DFT results

According to DFT (LDA), PbBaPCl (R3m, #160) (remark: doubtful: it includes the strain energy of another functional's geometry) has a formation energy from the elements of -1.24 eV atom⁻¹.

According to DFT-PBEsol, PtMn2 (P-3m1, #164) (P = 20 GPa) has a magnetic moment per atom of 1.91 μ_B/atom.

At the r2SCAN+SOC level, fluorite-type In2Au (uniaxially strained by +1.5% along [111]) shows a volume per atom of 23.5 Å3/atom. In experiments on unstrained In2Au (Fm-3m), the volume is 22.91 Å³/atom (diffraction).

At the DFT-PBEsol level, Ti2MgB6 (P6/mmm, #191) shows a density of states N(E) averaged over approximately E_F ± 0.2 eV of 0.202 states/eV per atom.

At the DFT-PBEsol level, NaP3O4Br2 (Amm2, #38) shows a formation energy from the elements of -1.07 eV atom⁻¹.

At the DFT-PBEsol level, NpAl3 (Pm-3m) (+1.5% uniaxial strain along [110]) (remark: not the ground state; without LO-TO splitting) shows a highest-frequency Γ mode without LO–TO splitting of 278 cm^-1.

According to DFT (LDA), Au3PtKC6N6 (P312, #149) (remark: doubtful: it includes the strain energy of another functional's geometry) has a formation energy from the elements of 0.40 eV atom⁻¹.

At the DFT-PBEsol level, NbMoN2 (P-6m2) shows a formation energy from the elements of -0.89 eV atom⁻¹.

At the DFT-PBEsol level, In3AgSb2Te2 (P-4m2, #115) shows a K_0 of 43 GPa.

At the HSE06+D3 level, C12H12N2S2 (P-1, #2) (P = 3 GPa) shows a computed lowest direct band-gap energy E_dir of 3.425 eV and a hole effective mass m_h* harmonically averaged over directions of 1.497 m₀.

At the DFT-PBEsol level, RuAl2B2 (P4/mbm) (remark: without LO-TO splitting) shows a highest-frequency Γ mode without LO–TO splitting of 841 cm^-1.

At the vdW-DF level, SnZn2SiO6 (R3, #146) (at the lattice parameters of Zn2SnGeO6) (remark: doubtful) shows a hole effective mass m_h* harmonically averaged over directions of 4.591 m₀.

According to PET-MAD-S 1.6 (machine-learned potential), Pd4CuIn5 (P3m1) (+2% biaxial strain in the (0001) plane) has a ΔE vs. the undeformed cell of 2.357 meV atom⁻¹ and a mean in-plane normal stress in the tension-positive convention of 0.935 GPa.

According to PET-OMat-S (machine-learned potential), hR24-WB3 (R-3m) has a minimum optical phonon frequency ω_min at the Γ point (imaginary modes negative) of 171.5 cm^-1.

According to DFT-HSE06, Li2CdSiSe3Te (Cm) has an average electron effective mass of 0.20 m₀.

According to DFT-r2SCAN, V3GeN (Cmcm) (remark: doubtful: it includes the strain energy of another functional's geometry) has a formation energy from the elements of -0.80 eV atom⁻¹.

According to DFT-HSE06, Zr2Pr2O5S2 (I4/mmm, #139) (P = 10 GPa) has a magnetic moment per atom of 0.36 μ_B/atom.

According to WC, PbSnCaSrTe4 (P2/m, #10) (remark: doubtful: it includes the strain energy of another functional's geometry) has a formation energy from the elements of -1.03 eV atom⁻¹.

At the GW (G₀W₀@PBEsol) level, GaAu2Mg (Fm-3m, #225) shows a density of states N(E) averaged over approximately E_F ± 0.2 eV of 0.262 states/eV per atom and a mean Fermi velocity ⟨v_F⟩ of 12.28 10⁵ m/s.

At the LAK level, Mn8VW3 (P3m1, #156) shows a density of states N(E) averaged over approximately E_F ± 0.4 eV of 1.253 states/eV per atom.

According to DFT-PBEsol, GaAu2Mg2 (P4/mbm, #127) has a volume per atom of 18.4 Å3/atom.

At the DFT-HSE06 level, TiMg2SiN4 (Pmn2_1, #31) ((001) plane strained biaxially by +1%) shows an a-axis length of 6.428 Å, a unit-cell parameter b of 5.740 Å, a c lattice constant of 4.991 Å, a crystal density of 3.257 g/cc, a mean NN distance of 1.844 Å and a min. Mg–1NN distance of 2.041 Å.

At the MACE-MPA-0 (machine-learned potential) level, W3ReMn8 (P3m1) (remark: without LO-TO splitting) shows a highest-frequency Γ mode without LO–TO splitting of 284 cm^-1.

According to DFT (LDA), Rh2Ni (P-3m1) has a magnetic moment per atom of 0.16 μ_B/atom.